Computed values

At the r2SCAN meta-GGA level, the (101) surface of AgCuZnGeS4 (space group I-4) (remark: may be polar) shows a surface energy of 0.52 J/m².
At the HSE06 hybrid DFT level, Magnéli phase V4O7 shows a volume of 10.1 Å³ per atom. In experiments on it, the volume is 10.04 Å³/atom (diffraction).